DFT results

Within r2SCAN+U, NaCrSnF₆ (P-31c, #163) is found to have a formation energy of -2.8 eV/atom. Ca₃Mg (Cmcm, #63) was studied in r²SCAN, where its formation energy equals 0.0 eV/atom. Within r²SCAN, TiTa₁₄Cr (Cmmm, #65) is found to have a formation energy of 0.0 eV/atom. HfZr₄C₄ (I4/m, #87) was studied in r²SCAN, where its formation energy equals -0.9 eV/atom. Nb₂W₄Si₅ (Ibam, #72) was studied in r²SCAN, where its formation energy equals -0.3 eV/atom. Within r²SCAN, FePd3 (I4/mmm) is found to have a formation energy of -0.2 eV/atom. When FePd3 (Pm-3m) is measured, the formation enthalpy is -63.99 kJ/mol (high-temperature direct synthesis calorimetry). Within r²SCAN, Hf₃Mn₂Co₇ (R-3m, #166) is found to have a formation energy of -0.2 eV/atom. Within r²SCAN, Th₅BS₄ (I4/m, #87) is found to have a formation energy of -1.7 eV/atom. PdGeF₆ (P-31c, #163) was studied in r²SCAN, where its formation energy equals -2.2 eV/atom. Li3Pm2YS6 (C2/m) was studied in r²SCAN, where its formation energy equals -2.1 eV/atom. Li₃FeHP₂O₈ (P-1, #2) was studied in r2SCAN+U, where its formation energy equals -2.3 eV/atom. CaFeSbO₅ (C2/c, #15) was studied in r2SCAN+U, where its formation energy equals -2.2 eV/atom. Within r2SCAN+rVV10, Rb₂CmBr₆ (P-3m1, #164) is found to have a formation energy of -1.7 eV/atom. Within r²SCAN, LaNiPtGa₂ (P4/nmm, #129) is found to have a formation energy of -0.8 eV/atom. Within r²SCAN, Li2BaSe2 (I4/mmm) is found to have a formation energy of -1.8 eV/atom. Within r²SCAN, Pd5CuAg4 (P4/mmm) is found to have a formation energy of -0.1 eV/atom. C₁₃H₁₃Cl₃N₂OPt (P-1, #2) was studied in r2SCAN+rVV10, where its formation energy equals -0.2 eV/atom. LaB₆ (Pm-3m, #221) was studied in r²SCAN, where its formation energy equals -0.6 eV/atom. Experiment gives it a formation enthalpy of -400.4 kJ/mol (298 K, solution calorimetry in Pt). La5Sn3N (P63/mcm) was studied in r²SCAN, where its formation energy equals -1.1 eV/atom. Within r²SCAN, Ni2Pd5Al (Pbam) is found to have a formation energy of -0.3 eV/atom. Li₅BiO₅ (C2/m, #12) was studied in r²SCAN, where its formation energy equals -1.8 eV/atom. HoHS (P-6m2, #187) was studied in r²SCAN, where its formation energy equals -1.8 eV/atom. Within r²SCAN, Ti5VGa3 (P63/mcm) is found to have a formation energy of -0.4 eV/atom. Within r2SCAN+U, K₂BaNpO₅ (Immm, #71) is found to have a formation energy of -2.7 eV/atom.